With PBEsol, we obtain for Ru3Ni in P63/mmc (at 8 GPa) a calculated energy band gap of 0.00 eV.
Calculations on rhombohedral In3Al5As3Sb5 in R3m with r2SCAN0+SOC yield a calculated energy band gap of 1.02 eV.
With HISS, we obtain for orthorhombic CoZn in Pmmn (on the lattice of PdZn) a calculated energy band gap of 0.00 eV.
With PBEsol, we obtain for orthorhombic Zr3Ni4Si3Ge in Imm2 (-3% biaxial strain in the (001) plane, other dimensions held) a calculated energy band gap of 0.00 eV.
With SCAN0, we obtain for orthorhombic barium magnesium tetrafluoride in Cmcm (+1% uniaxial strain along [010]) a calculated energy band gap of 10.38 eV. Measurements on unstrained BaMgF4 (Cmc21) find an optical gap of 9.5 eV (absorption onset from transmission and excitation spectra).
Calculations on TaNb2W4Cu in R-3m with r²SCAN yield a calculated energy band gap of 0.00 eV.
Calculations on tetragonal Ca2Ag8BiSb in P-4m2 (+6.75% shear strain between [100] and [001]) with HISS yield a calculated energy band gap of 0.00 eV.
With sX-LDA, we obtain for hexagonal AlB2Sb3 in P63mc a calculated energy band gap of 0.00 eV.
Calculations on orthorhombic NiFe3O6 in Cmmm (-4.5% uniaxial strain along [001], other dimensions held) with HSE06 yield a calculated energy band gap of 0.00 eV.
Calculations on CaHfN2 in I41/amd with HSE12s yield a calculated energy band gap of 1.20 eV.
With r²SCAN, we obtain for tetragonal Na3MnCl5 in I4/mcm a calculated energy band gap of 3.70 eV.
Calculations on tetragonal Ni5GaP in P4/mmm (-1% biaxial strain in the (100) plane) with r²SCAN yield a calculated energy band gap of 0.00 eV.
With HSE06, we obtain for rhombohedral MgGa2HfO6 in R3 (+3% uniaxial strain along [0001], other dimensions held) a calculated energy band gap of 5.06 eV.
With PBEsol, we obtain for orthorhombic TlScO2 in Ima2 a calculated energy band gap of 2.54 eV.
Calculations on tetragonal xenon(IV) fluoride in I4/m (at 2 GPa) with mTASK yield a calculated energy band gap of 4.87 eV.
With HSE06, we obtain for SrCuMg2F8 in Cmmm a calculated energy band gap of 4.56 eV.
Calculations on monoclinic SrAg2GeS3Se in P2 with HSE06 yield a calculated energy band gap of 1.27 eV.
Calculations on monoclinic Sc2Sb2S3Te3 in P2/m with HSE06+D3(BJ) yield a calculated energy band gap of 0.21 eV.
With HSE06, we obtain for orthorhombic NbMoO5 in Pmma (on the lattice of IrMoO5) a calculated energy band gap of 0.00 eV.
With HSE06, we obtain for hexagonal Fe6AlGaSi4 in P6/mmm a calculated energy band gap of 0.00 eV.
Calculations on tetragonal CuAl8 in I4/mmm (+1% biaxial strain in the (001) plane) with PBEsol yield a calculated energy band gap of 0.00 eV.
Calculations on PbCoS2 in P4/nmm (no spin) with r²SCAN yield a calculated energy band gap of 0.00 eV.
With M06-2X, we obtain for rhombohedral BaBi2Al2O7 in R32 (-3% uniaxial strain along [0001]) a calculated energy band gap of 7.33 eV.
With PBEsol, we obtain for InAl4PAs4 in R3m a calculated energy band gap of 0.77 eV.
Calculations on monoclinic C12H8AgN5O3 in C2 with HSE06+D3 yield a calculated energy band gap of 3.35 eV.
With HSE06, we obtain for Eu3TiPt4 in P4/mmm a calculated energy band gap of 0.00 eV.
Calculations on orthorhombic IrCo5Al6 in Cmmm with PBEsol+SOC yield a calculated energy band gap of 0.00 eV.
Calculations on monoclinic In2Ga2SSe3 in Pm (-1.2% biaxial strain in the (001) plane) with HSE06+D3 yield a calculated energy band gap of 1.84 eV.
With HSE06, we obtain for SnSe in I4/mmm (on the lattice of PbSe) a calculated energy band gap of 0.68 eV. When unstrained SnSe (Pnma) is measured, the band gap is 0.9 eV (indirect).
Calculations on rhombohedral In3Al2P3As2 in R3m (at 4 GPa) with SCAN yield a calculated energy band gap of 1.18 eV.
Calculations on orthorhombic Y4GeBiSe2 in Imma (at 0.5 GPa) with r2SCAN-L yield a calculated energy band gap of 0.00 eV.
Calculations on tetragonal TiCoIrPt in P4222 with r²SCAN yield a calculated energy band gap of 0.00 eV.